Computed values

compound & symmetry & system & method & remark & net magnetization [Bohr magnetons per atom] & measured \\
\hline
Mn$_{2}$LaSiN & Cmcm & - & r2SCAN & - & 0.00 & - \\
GaCo$_{2}$Sc$_{3}$ & P4/mmm & ferromagnetically ordered & PBEsol & - & 0.10 & - \\
GaCoU & P-62m & (0001) plane strained biaxially by +2.4% & optB88-vdW+SOC & - & 0.33 & unstrained GaCoU (P-62m): saturation moment per atom 0.1867 μB (1.8 K, spontaneous magnetisation along c) \\
SnCo$_{2}$Pd$_{5}$ & I4/mmm & - & HSE06 & - & 0.64 & - \\
MnSrBaSbO$_{6}$ & F-43m & - & LDA & - & 0.40 & - \\
FeIr2Zn & P4/mmm & - & LDA (VWN) & not the ground state & 0.32 & - \\
MnSrAs$_{2}$ & I4/mmm & P = 1.5 GPa & rVV10 & - & 0.00 & - \\
Pd$_{12}$Mn$_{3}$Mo & P4/mmm & - & r2SCAN & - & 0.91 & - \\
FeWTa$_{2}$ & P4/mmm & ferromagnetically ordered & WC & doubtful: the run may have ended in a false, metastable or unconverged electronic or spin state & 0.00 & - \\
Ru$_{2}$CeAs$_{2}$ & I4/mmm & ε$_{biax}$ = +2% in the (001) plane, all other strains zero & LDA & - & 0.11 & unstrained Ru2CeAs2 (I4/mmm): saturation moment per atom 0.234 μB (powder, in a saturating field, along c, 2 K, high-field magnetisation along the easy axis) \\
TaCoNi$_{2}$O$_{6}$ & R3 & - & HSE06 & - & 0.40 & - \\
Fe3InSn2 & P6/mmm & at 16 GPa & r2SCAN & - & 0.00 & - \\
Ga$_{2}$Mn$_{2}$Si & P-3m1 & - & MGGAC & - & 0.94 & - \\
Ru$_{3}$PdCo$_{4}$ & P-6m2 & - & rSCAN & not the ground state & 0.98 & - \\
Al$_{3}$NiCo$_{2}$ & P3m1 & - & LDA & - & 0.52 & - \\
FeNb$_{2}$Ta$_{3}$ & Cmmm & AFM, alternating (110) planes & r2SCAN & - & 0.00 & - \\